Relaxed structures from a DFT study of interstitial Mo in GeAsSe (Pnna)

They can include metastable forms and reference structures, such as a clean host or a free molecule. Learned potentials proposed many of the starting structures, and made any amorphous part.

A periodic cell (16 As, 16 Ge, 1 Mo and 16 Se atoms, charge -4), relaxed in DD-RSH-CAM with forces of up to 0.11 eV/Å left:
49
Lattice="10.1717 0 0 0 10.1885 0 0 0 11.9088" pbc="T T T"
Se 2.307 1.454 1.145
Se 0.212 8.662 1.125
Se 5.251 8.855 1.108
Se 7.267 1.768 1.191
As 8.02 5.934 1.42
As 4.593 4.241 1.505
As 9.83 4.306 1.469
As 2.989 6.058 1.519
Ge 6.226 0.247 2.711
Ge 1.356 10.039 2.725
Ge 8.733 2.582 2.836
Ge 9.011 7.736 2.786
Ge 4.045 7.763 2.924
Ge 3.567 2.522 2.965
Ge 6.337 5.069 3.027
Mo 3.804 0.043 3.099
Ge 1.281 5.245 3.068
As 9.787 0.857 4.218
As 7.94 9.43 4.217
Se 7.352 3.546 4.521
Se 2.027 3.554 4.493
Se 5.567 6.742 4.474
Se 0.259 6.835 4.483
As 4.658 0.766 5.335
As 3.013 9.194 5.324
As 2.076 0.625 6.91
As 5.694 9.307 7.192
Se 4.707 3.571 7.348
Se 2.976 6.548 7.334
Se 7.87 6.55 7.391
As 7.398 0.87 7.542
Se 9.948 3.444 7.462
As 0.243 9.225 7.504
Ge 3.804 10.152 8.656
Ge 8.907 5.024 8.832
Ge 1.478 7.608 8.84
Ge 6.163 2.507 8.887
Ge 3.803 5.045 8.979
Ge 1.273 2.373 9.096
Ge 6.489 7.654 9.056
Ge 8.946 10.167 9.249
Se 4.652 1.447 10.348
Se 2.954 8.68 10.341
As 7.246 4.097 10.42
As 0.369 6.045 10.363
As 2.045 4.295 10.526
As 5.553 5.852 10.521
Se 9.761 1.612 10.721
Se 8.083 8.499 10.679

A periodic cell (16 As, 16 Ge, 1 Mo and 16 Se atoms, charge +6), relaxed in DD-RSH-CAM:
49
Lattice="10.1717 0 0 0 10.1885 0 0 0 11.9088" pbc="T T T"
Mo 3.84 10.174 0.142
Se 7.202 1.58 1.316
Se 0.428 8.51 1.278
Se 2.344 1.375 1.375
Se 5.273 8.697 1.361
As 9.808 4.142 1.515
As 8.063 5.84 1.456
As 4.681 4.171 1.606
As 2.951 5.889 1.607
Ge 6.374 0.094 2.921
Ge 9.133 7.538 2.884
Ge 1.206 9.99 2.912
Ge 8.642 2.534 2.953
Ge 6.407 5.055 3.13
Ge 3.735 2.608 3.233
Ge 1.22 5.038 3.165
Ge 3.871 7.483 3.224
As 9.705 0.832 4.388
As 8.036 9.196 4.359
As 4.701 0.82 4.566
Se 2 3.328 4.609
Se 7.268 3.476 4.637
Se 0.329 6.656 4.609
Se 5.628 6.768 4.582
As 2.881 9.271 4.552
Se 4.577 3.458 7.225
Se 2.882 6.797 7.191
Se 8.219 6.726 7.323
Se 9.748 3.492 7.364
As 5.629 9.342 7.435
As 7.401 0.904 7.456
As 0.285 9.508 7.462
As 2.122 0.988 7.551
Ge 1.006 7.394 8.419
Ge 6.431 2.891 8.474
Ge 3.771 5.173 8.674
Ge 8.895 5.08 8.889
Ge 6.733 7.704 8.903
Ge 3.86 10.159 8.92
Ge 1.004 2.613 9.047
Ge 8.913 0.093 9.252
As 5.43 6.102 10.219
As 2.168 4.34 10.351
As 7.059 4.298 10.394
As 0.433 6.053 10.406
Se 2.793 8.715 10.636
Se 4.961 1.413 10.665
Se 9.819 1.669 10.739
Se 7.984 8.658 10.666

A periodic cell (16 As, 16 Ge, 1 Mo and 16 Se atoms, charge +6), relaxed in DD-RSH-CAM:
49
Lattice="10.1717 0 0 0 10.1885 0 0 0 11.9088" pbc="T T T"
Mo 3.821 10.168 0.301
Se 2.19 1.531 1.348
Se 7.198 1.548 1.326
Se 0.491 8.499 1.325
Se 5.412 8.577 1.342
As 9.784 4.149 1.519
As 8.051 5.865 1.457
As 4.699 4.159 1.598
As 2.953 5.87 1.659
Ge 6.371 0.018 2.899
Ge 9.113 7.548 2.903
Ge 1.201 10.107 2.886
Ge 8.638 2.526 2.962
Ge 3.667 2.566 3.149
Ge 6.406 5.061 3.136
Ge 3.964 7.533 3.149
Ge 1.201 4.997 3.18
As 9.702 0.846 4.417
As 8.038 9.202 4.385
As 4.685 0.819 4.519
As 2.9 9.29 4.47
Se 2.035 3.354 4.644
Se 7.274 3.482 4.636
Se 0.38 6.68 4.593
Se 5.615 6.746 4.606
Se 4.576 3.465 7.236
Se 2.866 6.813 7.206
Se 8.251 6.738 7.345
Se 9.757 3.497 7.368
As 5.591 9.312 7.396
As 7.355 0.896 7.46
As 2.151 0.987 7.507
As 0.307 9.512 7.46
Ge 6.383 2.851 8.532
Ge 0.997 7.411 8.453
Ge 3.754 5.18 8.675
Ge 8.891 5.068 8.902
Ge 6.715 7.719 8.887
Ge 3.861 10.159 8.926
Ge 1.046 2.598 9.018
Ge 8.9 0.105 9.222
As 5.432 6.102 10.202
As 2.182 4.32 10.361
As 7.057 4.289 10.404
As 0.44 6.027 10.41
Se 2.876 8.72 10.632
Se 7.967 8.685 10.65
Se 4.862 1.385 10.668
Se 9.839 1.658 10.711

A periodic cell (16 As, 16 Ge, 1 Mo and 16 Se atoms, charge +2, net moment 4 μB), relaxed in DD-RSH-CAM:
49
Lattice="10.1717 0 0 0 10.1885 0 0 0 11.9088" pbc="T T T"
Mo 4.808 1.401 0.984
Se 7.42 1.315 1.329
Se 0.501 8.554 1.283
Se 5.25 8.908 1.27
Se 2.229 1.675 1.52
As 2.992 5.81 1.503
As 8.116 5.878 1.469
As 9.825 4.132 1.559
As 4.697 4.068 1.817
Ge 3.959 7.629 2.918
Ge 9.204 7.587 2.891
Ge 1.294 10.107 2.872
Ge 8.674 2.53 3.027
Ge 6.38 10.11 3.01
Ge 1.282 5.057 3.181
Ge 6.483 5.107 3.151
Ge 3.572 2.55 3.382
As 9.778 0.828 4.429
As 8.12 9.169 4.449
Se 5.552 6.809 4.486
As 2.901 9.198 4.495
Se 0.381 6.683 4.614
As 4.673 0.761 4.666
Se 7.259 3.481 4.655
Se 2.046 3.567 4.841
Se 4.777 3.613 7.14
Se 2.898 6.733 7.234
Se 9.706 3.475 7.284
Se 7.97 6.693 7.274
As 2.043 0.865 7.421
As 7.262 0.882 7.499
As 0.322 9.284 7.489
As 5.527 9.313 7.464
Ge 3.805 5.118 8.678
Ge 6.16 2.641 8.797
Ge 8.867 5.109 8.758
Ge 0.999 2.542 8.904
Ge 6.571 7.647 8.94
Ge 1.482 7.651 8.896
Ge 3.752 10.163 8.942
Ge 8.887 0.001 9.141
Se 4.452 1.814 10.288
As 2.114 4.251 10.272
As 7.158 4.26 10.343
As 0.388 5.987 10.316
As 5.42 5.984 10.329
Se 2.921 8.641 10.524
Se 9.828 1.581 10.611
Se 7.965 8.602 10.609

A periodic cell (16 As, 16 Ge, 1 Mo and 16 Se atoms), relaxed in DD-RSH-CAM with forces of up to 0.15 eV/Å left:
49
Lattice="10.1717 0 0 0 10.1885 0 0 0 11.9088" pbc="T T T"
Se 7.436 1.529 1.109
Se 5.19 8.886 1.115
As 4.904 4.062 1.268
Se 0.375 8.48 1.309
Se 2.113 1.514 1.411
As 3.055 5.753 1.423
Mo 4.773 1.412 1.486
As 8.184 5.829 1.493
As 9.903 4.097 1.57
Ge 6.404 10.176 2.708
Ge 4.018 7.579 2.78
Ge 1.25 10.04 2.831
Ge 8.681 2.466 2.935
Ge 6.408 4.975 2.971
Ge 9.149 7.528 2.954
Ge 1.355 5.111 3.11
Ge 3.553 2.507 3.186
As 7.974 9.213 4.337
As 4.6 0.628 4.393
As 9.735 0.765 4.374
Se 5.576 6.706 4.352
As 2.869 9.058 4.36
Se 7.221 3.405 4.537
Se 0.38 6.62 4.641
Se 2.306 3.663 4.738
Se 7.878 6.719 7.249
Se 9.709 3.523 7.265
Se 2.971 6.702 7.281
Se 4.73 3.457 7.466
As 0.411 9.383 7.473
As 2.166 0.939 7.565
As 5.453 9.435 7.63
As 7.195 0.986 7.662
Ge 8.822 5.148 8.729
Ge 3.798 5.136 8.833
Ge 0.994 2.625 8.912
Ge 1.502 7.685 8.866
Ge 6.553 7.697 8.966
Ge 8.931 0.026 9.126
Ge 3.766 0.079 9.245
Ge 6.134 2.604 9.184
As 0.343 6.054 10.273
As 2.044 4.308 10.361
As 5.438 6.06 10.427
As 7.216 4.379 10.471
Se 9.828 1.633 10.592
Se 2.84 8.604 10.605
Se 8.041 8.605 10.585
Se 4.497 1.786 10.8

A periodic cell (16 As, 16 Ge, 1 Mo and 16 Se atoms, charge -2), relaxed in DD-RSH-CAM:
49
Lattice="10.1717 0 0 0 10.1885 0 0 0 11.9088" pbc="T T T"
As 4.611 4.803 0.854
Se 2.078 1.528 0.982
As 2.809 6.449 0.972
Mo 2.369 3.951 1.275
Se 0.34 8.623 1.341
Se 5.526 8.667 1.371
Se 7.209 1.675 1.555
As 9.76 4.119 1.637
As 8 5.784 1.647
Ge 1.329 0.089 2.765
Ge 3.922 7.652 2.819
Ge 6.333 0.001 2.968
Ge 9.184 7.507 2.978
Ge 6.025 4.695 3.098
Ge 8.707 2.544 3.186
Ge 3.782 3.047 3.295
Ge 1.396 4.711 3.41
As 8.085 9.205 4.418
As 2.934 9.293 4.356
As 9.822 0.785 4.465
As 4.603 0.893 4.457
Se 5.167 6.484 4.471
Se 0.546 6.59 4.568
Se 7.405 3.613 4.816
Se 2.057 3.177 5.078
Se 8.097 6.681 7.141
As 5.544 9.434 7.267
As 7.31 0.956 7.411
Se 4.625 3.457 7.397
Se 9.837 3.515 7.415
Se 2.834 6.497 7.382
As 0.498 9.304 7.545
As 2.145 0.953 7.581
Ge 6.519 7.627 8.692
Ge 8.893 5.19 8.774
Ge 6.208 2.559 8.93
Ge 3.925 0.01 8.998
Ge 3.782 5.019 8.956
Ge 1.567 7.65 9.018
Ge 8.877 10.148 9.035
Ge 0.989 2.509 9.11
As 7.245 4.279 10.354
As 5.512 6.003 10.39
As 0.33 6.065 10.442
Se 7.961 8.507 10.421
Se 3.167 8.551 10.522
Se 4.867 1.507 10.568
Se 9.674 1.493 10.639
As 2.012 4.247 10.563

A periodic cell (16 As, 16 Ge, 1 Mo and 16 Se atoms, charge -2, net moment 2 μB), relaxed in DD-RSH-CAM:
49
Lattice="10.1717 0 0 0 10.1885 0 0 0 11.9088" pbc="T T T"
As 4.646 4.766 0.81
Se 2.208 1.372 1.019
As 2.879 6.424 1.02
Mo 2.35 3.903 1.304
Se 0.253 8.621 1.322
Se 5.572 8.622 1.379
Se 7.171 1.68 1.557
As 9.745 4.098 1.711
As 7.97 5.751 1.673
Ge 1.27 0.059 2.732
Ge 3.969 7.637 2.828
Ge 6.31 0.002 2.964
Ge 9.126 7.52 2.982
Ge 6.009 4.679 3.122
Ge 8.66 2.526 3.199
Ge 3.859 3.022 3.264
Ge 1.361 4.803 3.391
As 2.911 9.284 4.318
As 8.054 9.229 4.425
As 9.811 0.787 4.467
As 4.59 0.884 4.465
Se 5.189 6.481 4.495
Se 0.503 6.641 4.582
Se 7.4 3.613 4.845
Se 2.053 3.194 4.983
Se 8.119 6.714 7.129
As 5.552 9.435 7.281
As 7.313 0.961 7.404
Se 4.623 3.469 7.393
Se 9.879 3.533 7.408
Se 2.84 6.532 7.375
As 0.511 9.334 7.543
As 2.168 0.979 7.592
Ge 8.9 5.202 8.749
Ge 6.515 7.613 8.692
Ge 6.207 2.56 8.919
Ge 3.783 5.041 8.941
Ge 3.935 0.006 9.014
Ge 1.568 7.675 9.016
Ge 8.879 10.162 9.034
Ge 0.991 2.52 9.121
As 7.262 4.278 10.323
As 5.51 5.976 10.415
As 0.318 6.092 10.424
Se 7.957 8.518 10.415
As 2 4.287 10.533
Se 3.169 8.542 10.538
Se 4.876 1.517 10.575
Se 9.676 1.506 10.644

A periodic cell (16 As, 16 Ge, 1 Mo and 16 Se atoms, charge -1, net moment 3 μB), relaxed in DD-RSH-CAM:
49
Lattice="10.1717 0 0 0 10.1885 0 0 0 11.9088" pbc="T T T"
Se 7.263 2.033 0.85
As 4.765 4.247 1.178
Mo 4.794 1.626 1.301
Se 0.357 8.538 1.294
As 8.228 5.771 1.405
As 2.951 5.887 1.42
Se 5.212 9.105 1.418
Se 2.145 1.576 1.587
As 9.931 4.019 1.565
Ge 8.557 2.397 2.815
Ge 6.383 4.983 2.842
Ge 9.088 7.527 2.891
Ge 3.969 7.641 2.852
Ge 1.228 10.024 2.903
Ge 1.38 5.025 3.112
Ge 6.134 0.307 3.258
Ge 3.76 2.228 3.488
As 9.626 0.754 4.334
Se 5.565 6.651 4.313
As 7.958 9.113 4.408
Se 7.188 3.453 4.452
As 2.675 8.895 4.526
Se 0.297 6.55 4.566
Se 2.419 3.702 4.758
As 4.355 0.387 5.048
Se 9.796 3.535 7.207
Se 4.817 3.566 7.334
Se 3.043 6.705 7.306
Se 7.991 6.796 7.264
As 2.108 0.908 7.468
As 0.398 9.316 7.468
As 5.531 9.309 7.522
As 7.243 0.89 7.567
Ge 8.883 5.143 8.675
Ge 3.876 5.119 8.847
Ge 1.023 2.591 8.881
Ge 1.545 7.662 8.881
Ge 3.789 0.016 9.038
Ge 6.198 2.594 9.001
Ge 6.601 7.661 9.027
Ge 8.934 10.168 9.129
As 2.095 4.258 10.335
As 0.395 6.012 10.265
As 7.324 4.27 10.401
Se 9.812 1.647 10.545
Se 4.486 1.778 10.521
As 5.541 5.953 10.479
Se 2.923 8.639 10.558
Se 8.087 8.601 10.653

A periodic cell (16 As, 16 Ge, 1 Mo and 16 Se atoms, charge +1, net moment 3 μB), relaxed in DD-RSH-CAM:
49
Lattice="10.1717 0 0 0 10.1885 0 0 0 11.9088" pbc="T T T"
Mo 4.645 1.723 1.188
As 4.83 4.337 1.167
Se 0.402 8.571 1.284
Se 5.134 9.039 1.271
Se 7.254 1.398 1.435
As 2.931 5.875 1.376
Se 2.065 1.663 1.473
As 8.189 5.835 1.462
As 9.843 4.048 1.601
Ge 3.919 7.623 2.823
Ge 6.371 5.048 2.939
Ge 9.219 7.52 2.92
Ge 1.268 10.097 2.858
Ge 8.62 2.523 3.095
Ge 1.387 5.009 3.102
Ge 6.297 10.075 3.085
Ge 3.745 2.347 3.388
Se 5.54 6.77 4.335
As 9.73 0.776 4.427
As 2.791 9.04 4.477
As 8.094 9.102 4.452
Se 7.119 3.524 4.606
Se 0.455 6.589 4.588
As 4.584 0.534 4.827
Se 2.383 3.643 4.757
Se 7.974 6.701 7.249
Se 9.744 3.501 7.25
Se 4.779 3.585 7.278
Se 2.974 6.71 7.27
As 2.102 0.908 7.464
As 7.248 0.914 7.539
As 0.386 9.319 7.486
As 5.54 9.323 7.52
Ge 8.876 5.119 8.73
Ge 3.837 5.133 8.79
Ge 1.001 2.577 8.908
Ge 6.177 2.629 8.931
Ge 1.506 7.645 8.884
Ge 6.608 7.649 8.962
Ge 3.772 10.171 9.019
Ge 8.911 10.186 9.122
As 2.09 4.27 10.321
As 0.373 6.009 10.307
Se 4.481 1.776 10.438
As 7.234 4.29 10.393
As 5.485 6.011 10.41
Se 9.805 1.605 10.589
Se 2.897 8.629 10.55
Se 8.053 8.587 10.61

A periodic cell (16 As, 16 Ge, 1 Mo and 16 Se atoms, charge +6), relaxed in DD-RSH-CAM with forces of up to 0.13 eV/Å left:
49
Lattice="10.1717 0 0 0 10.1885 0 0 0 11.9088" pbc="T T T"
Mo 0.856 5.747 0.356
Se 5.557 8.588 1.065
Se 7.173 1.672 1.228
Se 0.464 8.276 1.169
Se 2.071 1.489 1.315
As 8.301 5.773 1.268
As 4.738 3.978 1.366
As 3.084 5.836 1.595
As 9.99 4.005 1.67
Ge 6.379 10.132 2.649
Ge 1.452 9.904 2.734
Ge 4.263 7.647 2.783
Ge 3.604 2.383 2.909
Ge 6.47 4.823 2.931
Ge 9.114 7.449 2.877
Ge 8.685 2.182 2.972
Ge 1.439 5.06 3.336
As 9.886 0.543 4.319
As 4.769 0.775 4.338
Se 5.679 6.527 4.326
As 8 9.139 4.251
As 3.12 9.126 4.356
Se 7.548 3.498 4.545
Se 0.297 6.601 4.64
Se 2.41 3.439 4.673
Se 7.753 6.635 7.167
Se 2.621 6.521 7.337
As 0.47 9.623 7.423
Se 4.567 3.566 7.458
Se 10.085 3.797 7.504
As 7.174 1.026 7.636
As 5.463 9.436 7.637
As 2.232 1.146 7.686
Ge 8.589 5.117 8.71
Ge 1.482 7.929 8.834
Ge 3.812 5.239 8.892
Ge 6.528 7.647 8.901
Ge 8.941 0.12 9.085
Ge 5.993 2.608 9.109
Ge 0.969 2.562 9.236
Ge 3.806 0.086 9.269
As 9.975 6.66 10.16
As 7.104 4.315 10.476
As 5.435 6.127 10.498
Se 8.262 8.438 10.534
As 1.996 4.452 10.58
Se 2.891 8.567 10.607
Se 9.615 1.645 10.758
Se 4.548 1.728 10.784

A periodic cell (16 As, 16 Ge, 1 Mo and 16 Se atoms, charge +3, net moment 3 μB), relaxed in DD-RSH-CAM:
49
Lattice="10.1717 0 0 0 10.1885 0 0 0 11.9088" pbc="T T T"
Mo 5.056 10.187 0.004
Se 2.821 1.138 1.148
Se 0.523 8.409 1.204
Se 6.782 1.473 1.442
As 9.725 4.166 1.377
As 8.014 5.908 1.493
As 4.742 4.152 1.613
As 2.996 5.854 1.596
Se 5.602 8.308 1.674
Ge 1.482 9.977 2.651
Ge 8.696 2.484 2.826
Ge 9.235 7.538 2.876
Ge 3.758 2.4 3.013
Ge 1.228 4.924 3.052
Ge 6.382 10.043 3.145
Ge 6.415 5.04 3.184
Ge 3.948 7.407 3.239
As 9.952 0.857 4.142
Se 2.039 3.2 4.43
As 8.303 9.227 4.414
Se 7.351 3.355 4.547
As 2.856 9.179 4.525
As 4.626 0.737 4.62
Se 0.36 6.498 4.569
Se 5.525 6.553 4.767
Se 4.59 3.636 7.151
As 5.49 9.448 7.294
As 7.26 1.006 7.396
Se 9.757 3.688 7.351
Se 2.761 6.833 7.373
As 1.813 0.958 7.505
Se 8.079 6.985 7.488
As 0.164 9.327 7.776
Ge 6.167 2.78 8.678
Ge 3.7 5.148 8.735
Ge 3.736 0.141 8.77
Ge 8.888 5.26 8.868
Ge 6.36 7.787 8.903
Ge 0.883 2.647 9.043
Ge 1.417 7.702 9.096
Ge 8.636 0.209 9.268
Se 4.513 1.877 10.242
As 7.12 4.33 10.324
As 5.376 6.034 10.302
As 2.104 4.277 10.428
As 0.391 6.017 10.543
Se 3.341 8.71 10.472
Se 9.595 1.777 10.716
Se 7.294 9.05 10.769

A periodic cell (16 As, 16 Ge, 1 Mo and 16 Se atoms, charge -2), relaxed in DD-RSH-CAM:
49
Lattice="10.1717 0 0 0 10.1885 0 0 0 11.9088" pbc="T T T"
Mo 1.572 4.338 0.862
As 3.116 6.286 0.992
As 9.321 4.049 1.24
As 4.516 4.306 1.224
Se 2.051 1.906 1.276
Se 5.32 8.751 1.345
As 8.003 6.083 1.445
Se 0.402 8.773 1.432
Se 7.238 1.459 1.472
Ge 1.125 0.294 2.933
Ge 6.167 5.203 2.868
Ge 3.813 7.722 2.885
Ge 3.803 2.519 2.971
Ge 9.196 7.609 2.965
Ge 6.309 10.106 2.978
Ge 8.563 2.588 3.103
Ge 1.33 4.83 3.192
As 2.801 9.376 4.398
Se 6.921 3.635 4.484
Se 5.296 6.721 4.468
As 7.994 9.127 4.488
As 4.672 0.766 4.63
As 9.569 0.841 4.631
Se 0.354 6.453 4.577
Se 2.433 3.477 4.76
Se 4.796 3.536 7.323
Se 9.849 3.502 7.321
As 2.241 0.813 7.415
Se 8.178 6.595 7.406
Se 2.951 6.675 7.361
As 0.491 9.282 7.37
As 7.281 0.894 7.502
As 5.613 9.266 7.473
Ge 3.959 5.141 8.822
Ge 1.141 2.434 8.854
Ge 6.155 2.513 8.973
Ge 8.963 4.978 8.953
Ge 1.432 7.588 9.018
Ge 6.722 7.64 8.991
Ge 3.871 10.109 9.047
Ge 9.013 10.17 9.011
As 2.282 4.071 10.273
Se 9.89 1.575 10.539
As 7.219 4.146 10.473
As 5.587 5.984 10.456
Se 4.691 1.548 10.561
As 0.543 5.7 10.58
Se 2.979 8.568 10.59
Se 8.214 8.598 10.582

A periodic cell (16 As, 16 Ge, 1 Mo and 16 Se atoms, charge -4), relaxed in DD-RSH-CAM:
49
Lattice="10.1717 0 0 0 10.1885 0 0 0 11.9088" pbc="T T T"
Mo 1.702 4.322 0.953
As 2.991 6.452 0.969
As 4.478 4.524 1.059
Se 2.21 1.832 1.367
As 9.417 4.051 1.352
Se 5.388 8.727 1.399
Se 0.353 8.758 1.44
Se 7.25 1.455 1.507
As 8.011 6.05 1.472
Ge 6.108 5.214 2.838
Ge 1.175 0.259 2.935
Ge 3.838 7.699 2.901
Ge 9.176 7.591 3.005
Ge 6.301 10.121 3.042
Ge 3.924 2.616 3.066
Ge 8.56 2.584 3.143
Ge 1.361 4.804 3.283
As 2.81 9.32 4.418
Se 6.862 3.617 4.465
Se 5.294 6.7 4.513
As 8.021 9.159 4.521
As 9.618 0.849 4.625
Se 0.342 6.444 4.623
As 4.622 0.733 4.679
Se 2.333 3.362 4.849
Se 7.595 6.398 6.965
Se 9.693 3.448 7.284
Se 4.752 3.446 7.392
As 0.621 9.263 7.412
As 5.538 9.37 7.403
As 2.241 0.907 7.465
As 7.295 0.921 7.453
Se 2.95 6.647 7.475
Ge 9.135 5.458 8.638
Ge 6.523 7.543 8.741
Ge 0.996 2.482 8.838
Ge 3.926 5.063 8.896
Ge 9.022 10.091 8.903
Ge 6.313 2.599 8.984
Ge 3.909 0.038 9.066
Ge 1.388 7.519 9.175
As 2.23 3.992 10.295
As 7.449 4.355 10.272
Se 8.233 8.347 10.272
Se 9.844 1.444 10.516
As 5.602 5.951 10.456
Se 4.907 1.562 10.599
Se 3.041 8.664 10.59
As 0.6 5.609 10.998

A periodic cell (16 As, 16 Ge and 16 Se atoms), relaxed in HSE06:
48
Lattice="10.1717 0 0 0 10.1885 0 0 0 11.9088" pbc="T T T"
Se 2.161 1.546 1.344
Se 7.252 1.556 1.347
Se 0.396 8.512 1.321
Se 5.486 8.516 1.324
As 4.713 4.146 1.61
As 9.803 4.153 1.606
As 2.982 5.87 1.582
As 8.062 5.868 1.579
Ge 1.276 10.117 2.805
Ge 6.36 10.128 2.805
Ge 3.583 2.476 2.999
Ge 8.683 2.48 3.001
Ge 4.077 7.568 2.97
Ge 9.141 7.574 2.97
Ge 1.292 5.044 3.188
Ge 6.381 5.029 3.189
As 4.68 0.798 4.405
As 9.774 0.798 4.408
As 2.95 9.228 4.383
As 8.029 9.242 4.387
Se 5.478 6.643 4.649
Se 0.379 6.653 4.643
Se 2.184 3.44 4.657
Se 7.284 3.439 4.664
Se 4.688 3.539 7.294
Se 9.78 3.539 7.293
Se 2.883 6.747 7.275
Se 7.973 6.752 7.284
As 0.388 9.39 7.53
As 5.481 9.392 7.538
As 2.133 0.948 7.554
As 7.215 0.957 7.554
Ge 3.784 5.155 8.75
Ge 8.869 5.147 8.75
Ge 1.482 7.708 8.935
Ge 6.574 7.713 8.945
Ge 1.016 2.616 8.967
Ge 6.091 2.616 8.973
Ge 3.801 0.064 9.138
Ge 8.885 0.066 9.134
As 0.36 6.038 10.33
As 5.448 6.04 10.334
As 2.098 4.32 10.357
As 7.183 4.318 10.358
Se 4.676 1.673 10.619
Se 9.763 1.676 10.615
Se 2.909 8.633 10.592
Se 7.998 8.641 10.598

A periodic cell (16 As, 16 Ge and 16 Se atoms), relaxed in DD-RSH-CAM:
48
Lattice="10.1717 0 0 0 10.1885 0 0 0 11.9088" pbc="T T T"
Se 2.161 1.545 1.343
Se 7.249 1.555 1.347
Se 0.397 8.511 1.32
Se 5.487 8.514 1.326
As 4.714 4.143 1.605
As 9.805 4.15 1.598
As 2.981 5.869 1.575
As 8.061 5.867 1.573
Ge 1.275 10.116 2.805
Ge 6.36 10.128 2.807
Ge 3.581 2.474 3
Ge 8.681 2.479 3.001
Ge 4.077 7.565 2.971
Ge 9.142 7.574 2.97
Ge 1.291 5.043 3.188
Ge 6.381 5.029 3.19
As 4.68 0.798 4.413
As 9.773 0.798 4.415
As 2.949 9.225 4.39
As 8.027 9.24 4.396
Se 0.379 6.652 4.645
Se 2.182 3.439 4.658
Se 7.284 3.438 4.666
Se 5.478 6.641 4.652
Se 4.687 3.541 7.293
Se 9.78 3.54 7.292
Se 2.881 6.747 7.273
Se 7.973 6.751 7.285
As 2.131 0.948 7.549
As 7.216 0.958 7.546
As 0.386 9.387 7.523
As 5.481 9.391 7.532
Ge 8.869 5.147 8.753
Ge 3.784 5.157 8.751
Ge 1.485 7.71 8.936
Ge 6.575 7.713 8.946
Ge 1.013 2.616 8.968
Ge 6.088 2.614 8.973
Ge 3.802 0.064 9.137
Ge 8.884 0.066 9.134
As 0.36 6.04 10.337
As 5.446 6.043 10.342
As 2.099 4.319 10.364
As 7.18 4.318 10.365
Se 4.672 1.674 10.622
Se 9.76 1.676 10.617
Se 2.912 8.634 10.595
Se 7.998 8.643 10.6
